Calculated properties

Crystal, Space group, System, Theory, Remark, Result, experiment
Ag2TaNbO6, P4/m, -, MACE-MPA-0 (machine-learned potential), -, elastic stiffness c44 56.11 GPa, -
ZnSO4, F-43m, at 1.5 GPa, GLLB-SC, -, theoretical minimum direct band gap 8.287 eV, -
anatase TiO2, I41/amd, "+3% equibiaxial strain in (001), other strain components zero", GGA-PBE, -, lowest optical-branch frequency at the BZ center (negative for an imaginary mode) -123.1 cm⁻¹; ε∞ (isotropic average) 6.782; zero-frequency electronic refractive index (directional average) 2.604; linear birefringence (e-ray index minus o-ray index) -0.056, "unstrained TiO2 (anatase, I41/amd): electronic permittivity = 6.25 (at 600 nm), refractive index = 2.55 (in air), size of the birefringence = 0.073 (at 589 nm, uniaxial negative)"
GeSi7C8, R3m, under biaxial strain of +1.6% in the (0001) plane, PET-OMat-S (machine-learned potential), -, strain energy 8.954 meV per atom; average in-plane stress (tensile positive) 8.127 GPa, -
CuCl, I41/amd, +2.4% uniaxial strain along [100], GGA-PBEsol, -, atomic volume 20.4 A^3/atom, unstrained CuCl (P63mc): volume = 21.25 Å³/atom (diffraction)
LaGaB2O6, R3, -, MACE-MPA-0+D3(BJ) (machine-learned potential), -, formation energy from the elements -2.76 eV/atom, -
Cr2HF, P-4m2, -, MACE-MPA-0 (machine-learned potential), not the ground state; doubtful: it relaxed to a cell whose proportions differ from the given one's by over 8%; without LO-TO splitting, highest optical phonon frequency at Γ 778 cm⁻¹, -
Nb5Fe4Si4, I4/m, -, GGA-PBE, -, total magnetic moment per atom 0.00 Bohr magnetons per atom, -
SmY, P4/mmm, -, GGA-PBEsol, -, formation energy from the elements 0.04 eV/atom, -
GeBi4Te7, P-3m1, under biaxial strain of -3% in the (0001) plane, rev-vdW-DF2, -, atomic volume 32.7 A^3/atom, -
AlIn3N4, Pm-3m, -, PET-OMAD-S (machine-learned potential), -, VRH shear modulus G 113.7 GPa; Young's modulus (Voigt–Reuss–Hill average) 284.3 GPa; elastic stiffness c11 295.9 GPa; elastic stiffness c12 136.8 GPa; elastic stiffness c44 144.4 GPa; Poisson's ratio νH in the Hill approximation 0.250, -
trigonal Te, P3121, -, GGA-PBE, -, atomic volume 35.0 A^3/atom, volume = 34.00 Å³/atom (diffraction)